DFT results

Calculations on AlMo3Nb3Zr (R3, no. 146) with MACE-MPA-0 (machine-learned potential) yield a bulk modulus of 167 GPa.
With PET-MAD-S 1.6 (machine-learned potential), we obtain for Sn2BiKO6 (R3, no. 146) a bulk modulus of 129 GPa.
Calculations on ordered Hg0.25Zn0.75Se0.75Te0.25 (P3m1, no. 156) with DFT-PBEsol yield a bulk modulus of 55 GPa.
With MACE-MPA-0 (machine-learned potential), we obtain for Rb3FeH6 (Fm-3m) a bulk modulus of 26 GPa.
Calculations on Zr5Ge (P-62m, no. 189) with MACE-MPA-0 (machine-learned potential) yield a bulk modulus of 107 GPa.
With DFT-PBEsol, we obtain for YB (Cmcm) a bulk modulus of 71 GPa.
Calculations on Ga2NbHf2 (P4/mbm, no. 127) with DFT-r2SCAN yield a bulk modulus of 144 GPa.
Calculations on Hf8NiCu3 (P4/mmm) with PET-OMat-S (machine-learned potential) yield a bulk modulus of 120 GPa.
Calculations on CdMg2CaTe3Se (P1, no. 1) with PET-OMat-S (machine-learned potential) yield a bulk modulus of 23 GPa.
Calculations on GaLiRh4Ge2 (P4/mmm, no. 123) with PET-OMat-S (machine-learned potential) yield a bulk modulus of 167 GPa.
In the lab, AgCl (Fm-3m) shows a bulk modulus of 43.41 GPa (rock salt, 295 K, adiabatic, from single-crystal elastic constants, ultrasonic pulse). Calculations on rock-salt AgCl (Fm-3m) with DFT-r2SCAN yield a bulk modulus of 51 GPa.
With DFT-PBEsol, we obtain for CuNi2Au4Co (P4mm, no. 99) a bulk modulus of 188 GPa.
With SevenNet-l3i5 (machine-learned potential), we obtain for Ag2CuAl3 (P4/mmm) (on the lattice of Rh2CuAl3) a bulk modulus of 182 GPa.
Calculations on Rh3Mn2Ge (P6_3/mmc, no. 194) with PET-OMat-S (machine-learned potential) (remark: not the ground state) yield a bulk modulus of 154 GPa.
Calculations on Al6Ti (C2/m, no. 12) with EAM (force field) yield a bulk modulus of 62 GPa.
Calculations on Pd2PtSc (P4/mmm, no. 123) with DFT-PBEsol yield a bulk modulus of 187 GPa.
With DFT-r2SCAN, we obtain for SrB2S4 (Cccm, no. 66) a bulk modulus of 48 GPa.
Calculations on Mn3Se4 (Fd-3m, no. 227) with DFT-r2SCAN (remark: not the ground state) yield a bulk modulus of 67 GPa.
In the lab, VO2 (monoclinic M1, P21/c) shows a bulk modulus of 194 GPa (single crystal, 300 K, single-crystal XRD equation of state). With DFT-PBEsol, we obtain for vanadium(IV) oxide (VO2) (Fm-3m, no. 225) a bulk modulus of 285 GPa.
Calculations on AgNCO (Cmcm, no. 63) with rVV10 yield a bulk modulus of 22 GPa.
In experiments on MgH2 (distorted CaF2 type), the bulk modulus is 47.4 GPa. With rVV10, we obtain for MgH2 (Fm-3m) a bulk modulus of 60 GPa.
Calculations on AlMnCr (I4mm, no. 107) with DFT-PBEsol yield a bulk modulus of 214 GPa.
With PET-OMAD-S+D3(BJ) (machine-learned potential), we obtain for GeIBr2 (C2/m, no. 12) a bulk modulus of 11 GPa.
Calculations on GaCu2AgS4 (Pmn2_1, no. 31) with PET-MAD-S 1.6 (machine-learned potential) yield a bulk modulus of 73 GPa.